DFT results

formula & symmetry & system & theory & remark & result & experiment \\
\hline
Rh4AuMg3 & I41/amd & - & BEEF-vdW & doubtful: it includes the strain energy of another functional's geometry & formation energy per atom -0.31 eV atom⁻¹ & - \\
tetragonal Mn8Cr & #139 & - & DFT-PBEsol & without LO-TO splitting & highest-frequency Γ mode without LO–TO splitting 296 cm^-1 & - \\
BaAg2 & P6/mmm & - & MS2 & - & volume 29.4 Å³ per atom & BaAg2 (Imma): volume = 28.16 Å³/atom (diffraction) \\
Ni3AuSn2 & P6/mmm & - & DFT-PBEsol & doubtful & N(E) within ~0.2 eV of EF 0.613 states/eV per atom & - \\
orthorhombic Au4AgGa & #65 & - & DFT-HSE06 & - & minimum optical phonon frequency ω_min at the Γ point (imaginary modes negative) 51.81 cm^-1 & - \\
orthorhombic Ti2Fe7 & #69 & - & DFT-PBEsol & - & volumetric mass density 7.573 g/cm³; average distance from each atom to its closest neighbor 2.350 angstrom; a-axis lattice constant 4.499 angstrom; unit cell dimension b 8.146 angstrom; unit-cell parameter c 11.65 angstrom; ⟨d⟩ from the Ti site to its 16 NNs 2.793 angstrom & - \\
alpha-UO3 & P-3m1 & - & DFT-r2SCAN & - & volume 12.8 Å³ per atom & UO3 (Pm-3m): volume = 18.06 Å³/atom (diffraction) \\
EuMg2AgSi & I4mm & - & DFT-r2SCAN & - & volume 22.5 Å³ per atom & - \\
cubic Ti3Pb & #221 & - & DFT-PBEsol & - & bulk elastic modulus 117 GPa & - \\
LuAgCuAl & F-43m & - & DFT-PBEsol & without LO-TO splitting & highest-frequency Γ mode without LO–TO splitting 211 cm^-1 & - \\
tetragonal SmNiSi & #109 & - & DFT-r2SCAN & - & magnetic moment per atom 1.83 μ_B/atom & - \\
orthorhombic NaB6C & #38 & (001) plane strained biaxially by +3% & DD-r2SCANH & doubtful: the k-points may have missed a band edge, or a crossing of bands & theoretical band-gap energy 2.46 eV & - \\
tetragonal MoZn & #139 & (100) plane strained biaxially by -1% & DFT-r2SCAN & - & N(E) within ~0.2 eV of EF 0.338 states/eV per atom; strain energy Es 3.162 meV/atom; average in-plane stress (tensile positive) -3.446 GPa & - \\
tetragonal Nb3Pt2 & #139 & - & DFT-r2SCAN & - & N(E) within ~0.2 eV of EF 0.735 states/eV per atom & - \\
cubic Hf3Pt & #223 & - & r2SCAN-L & - & volume 19.6 Å³ per atom & - \\
hexagonal Ti2S & #194 & - & DFT-r2SCAN & - & formation energy per atom -1.11 eV atom⁻¹ & - \\